Calculated properties

CeTeCl, slab model of the (001) surface, thickness ≈ 8 Å, Se substituted for the outermost Te | HSE | ionization potential 6.35 eV
CsAc2F7 [Cmmm], (100) surface, 15.5 Å film | GGA-PBEsol | ionization potential 7.40 eV
NaLiZnSe2 (010) [C2/m], t_film = 4.0 Å | AM05 | ionization potential 4.96 eV
BeHgZn3Te5 (100) [Imm2], t_film = 6.4 Å | N12 | ionization potential 4.71 eV
Sr2PbO4-type Mn2GeO4 (010), t_film = 9.3 Å | r²SCAN+rVV10 (remark: not the ground state) | ionization potential 4.25 eV
BaZrPd2Sb2 (11-20) [P-3m1], t_film = 4.6 Å | r²SCAN | ionization potential 4.10 eV
BeO [P63/m], (0001) surface, 8.3 Å film | SCAN | ionization potential 7.78 eV
ZnWO4 (010) [P21/c], t_film = 11.7 Å | r²SCAN | ionization potential 7.62 eV
PbAl2TiO6 (001) [C2/c], t_film = 5.5 Å | r²SCAN+rVV10 | ionization potential 6.31 eV
La3NPBi (110) [P21/m], t_film = 7.7 Å | SOGGA | ionization potential 3.46 eV
α-SnO [P4/nmm], sheet, 1 layer | r²SCAN | ionization potential 5.80 eV [measured: SnO (P4/nmm): ionisation energy 4.65 eV (film, p-type, measured in air, photoelectron spectroscopy in air)]
Fe2PVO7, slab model of the (010) surface, approximately 8 Å in thickness, {11-20}-oriented in the parent hexagonal frame, selenium in place of the outermost oxygen | HSE | ionization potential 6.11 eV
Zr3TiS8 [R-3m], 2D form, 3 layers thick | rVV10 | ionization potential 6.43 eV
LaO2 (010) [Immm], t_film = 13.2 Å | HSE | ionization potential 5.70 eV
TaTe4I [P-1], sheet, 2 layers | HSE06+D3 | ionization potential 5.46 eV
ScWN3 (010) [P21/m], t_film = 6.9 Å | optB88-vdW | ionization potential 4.48 eV
Sc2Se3 [Fddd], (010) surface, 8.0 Å film | GGA-PBEsol | ionization potential 5.29 eV
Fr5Br2I3 (110) [C2/m], t_film = 10.1 Å | GGA-PBEsol | ionization potential 5.13 eV
KNa2P (010) [Pmmn], t_film = 16.0 Å | HSE12 | ionization potential 2.98 eV
LiP (010) [P21/c], t_film = 4.9 Å | r²SCAN | ionization potential 4.30 eV
HgZnTe2 (100) [Pmn21], t_film = 6.6 Å | LDA | ionization potential 5.26 eV
ScAsSe [Pnma], (001) surface, 13.6 Å film | r²SCAN | ionization potential 5.02 eV
RaCoO6At [P312], (11-20) surface, 5.2 Å film | r²SCAN+rVV10 | ionization potential 5.66 eV
AuTlS2 [P4/mbm], (100) surface, 14.8 Å film | GGA-PBEsol | ionization potential 5.13 eV
KCNS, (010) film, about 13 Å thick, with Te for the outermost S | MS2 | ionization potential 5.73 eV
Ge2SSe [P21/c], 2D form, 1 ML | TASK | ionization potential 4.75 eV [measured: Ge2SSe (alloy, Pnma): ionisation energy 5.6 eV (XPS)]
LaAuS2 (001) [Pmma], t_film = 11.5 Å | GGA-PBEsol | ionization potential 4.34 eV
Sr2CeO4 [Pbam], (100) surface, 6.1 Å film | r²SCAN+D3(BJ) | ionization potential 4.79 eV
SrZn2P2 [P-3m1], (11-20) surface, 4.0 Å film | HLE16 | ionization potential 5.16 eV [measured: SrZn2P2 (P-3m1): ionisation energy 5 eV (powder, photoelectron yield spectroscopy)]
MgGeO3, slab model of the (110) surface, thickness ≈ 8 Å, S substituted for the outermost O | r²SCAN-L | ionization potential 6.00 eV
Al2Se3 [P3m1], 2D form, 2 layers thick | LDA (remark: doubtful) | ionization potential 6.63 eV
Ti2HgBr4 [C2/m], (010) surface, 3.4 Å film | HISS | ionization potential 4.50 eV